monoclinic SrPtAs2O8 (space group #12), using the BaPtAs2O8 cell parameters
functional: hybrid DFT (HSE06)
calculated smallest direct gap: 3.401 eV

orthorhombic K2CuAuO4 (space group #38)
functional: DD-r2SCANH
calculated band gap: 3.75 eV

monoclinic Cu2Au2Ag (space group #15), (001)-plane biaxial strain: +0.75%
functional: hybrid DFT (HSE06)
calculated band gap: 0.00 eV

trigonal AlInW2O8 (space group #164)
functional: GW (G0W0@r2SCAN)
remark: doubtful: the step to a band edge, which was taken from another method's bands, may not hold here
calculated band gap: 6.68 eV

MgZn2SeTe2 (space group P3m1)
functional: r2SCAN+D3(BJ)
calculated smallest direct gap: 1.256 eV

orthorhombic Hf2ZrTiO8 (space group #35), (001)-plane biaxial strain: -2.4%
functional: DFT (PBEsol)
remark: without LO-TO splitting
highest zone-center phonon frequency: 832 cm⁻¹

tetragonal ordered Fe3Sn0.5Ge0.5 (space group #123)
functional: HISS
density of states within about 0.2 eV of the Fermi level: 0.282 states/eV per atom
spin polarisation near the Fermi level: -28.97 %
largest spin moment on one atom: 3.251 μB

scheelite zirconium germanate, (100)-plane biaxial strain: +1.6%
functional: DFT (LDA)
volume: 10.5 Å³ per atom
observed: unstrained ZrGeO4 (I41/a): volume = 10.41 Å³/atom (diffraction)

Ca2WSe5 (space group C2)
functional: hybrid DFT (HSE06)
calculated smallest direct gap: 1.289 eV

triclinic KLaIn2I5Cl (space group #1)
functional: DFT (LDA)
hole mass (harmonic mean over directions): 1.023 m_e

trigonal LaScNi2Sn2 (space group #164), +0.75% [11-20]/[0001] shear strain
functional: DFT (PBEsol)
remark: without LO-TO splitting
highest zone-center phonon frequency: 231 cm⁻¹

LuScTe2BrCl (space group Pmm2), +1.5% biaxial strain in the (001) plane
functional: DFT (LDA)
volume: 29.7 Å³ per atom

2H-YCuO2 (space group P63/mmc), +0.5% biaxial strain in the (0001) plane
functional: DD-PBE0
calculated smallest direct gap: 4.472 eV

tetragonal ScTi2Si2 (space group #127)
functional: PET-MAD-S 1.6 (machine-learned potential)
volume: 16.4 Å³ per atom

monoclinic VSn2Se4Te2 (space group #12)
functional: hybrid DFT (HSE06)
remark: not the ground state
density of states within about 0.2 eV of the Fermi level: 0.336 states/eV per atom
spin polarisation near the Fermi level: 6.96 %
largest spin moment on one atom: 1.904 μB

Ti6IrSb (space group Pm-3)
functional: PET-OMat-S (machine-learned potential)
formation energy: -0.48 eV per atom

In5NP2As2 (space group R3m), at 3 GPa
functional: DFT (LDA)
volume: 23.0 Å³ per atom

PdAu2 (space group C2/m)
functional: DFT (r2SCAN)
volume: 16.6 Å³ per atom

cubic BaSrMg (space group #216)
functional: DFT (r2SCAN)
formation energy: 0.15 eV per atom

orthorhombic B4P2AsSb (space group #38), external pressure of 10 GPa
functional: DFT (r2SCAN)
calculated smallest direct gap: 0.872 eV

Rb2NaIrO6 (space group Fm-3m)
functional: DFT (r2SCAN)
remark: doubtful
hole mass (harmonic mean over directions): 3.008 m_e

tetragonal CsNaHgTe2 (space group #119)
functional: PET-OMat-S (machine-learned potential)
bulk modulus: 15 GPa

monoclinic Cs2BaZn2Se3S (space group #8)
functional: DFT (PBEsol)
volume: 31.6 Å³ per atom

orthorhombic V2Nb2CN3 (space group #25)
functional: DFT (PBEsol)
elastic Debye temperature: 834.1 K

orthorhombic MnCrB2 (space group #38)
functional: OFR2
formation energy: -0.48 eV per atom

tetragonal OsAl2 (space group #139)
functional: DFT (r2SCAN)
remark: without LO-TO splitting
highest zone-center phonon frequency: 475 cm⁻¹

tetragonal NbPt6Sn (space group #123)
functional: DFT (PBEsol)
density of states within about 0.2 eV of the Fermi level: 0.657 states/eV per atom
shear modulus (Hill average): 77.08 GPa
Young's modulus (Hill average): 209.2 GPa
elastic constant C11: 348.8 GPa
elastic constant C12: 200.8 GPa
elastic constant C13: 192.3 GPa

tetragonal Sr2HgO3 (space group #139)
functional: SevenNet-l3i5+D3(BJ) (machine-learned potential)
bulk modulus: 89 GPa

tetragonal Pd4Zn2InSn (space group #123)
functional: DFT (PBEsol)
lowest optical phonon at the zone centre (negative if imaginary): 43.92 cm⁻¹

tetragonal Ti4N5 (space group #87)
functional: GFN1-xTB (tight binding)
remark: without LO-TO splitting
highest zone-center phonon frequency: 461 cm⁻¹

tetragonal ScPt2Zn (space group #123)
functional: optB88-vdW
density of states within about 0.2 eV of the Fermi level: 0.285 states/eV per atom
mean Fermi velocity: 7.295 10⁵ m/s

trigonal LN, +2.4% [0001] uniaxial strain
functional: DD-r2SCANH
calculated smallest direct gap: 5.792 eV
observed: unstrained LiNbO3 (R3c): smallest direct gap = 4.12 eV (optical absorption)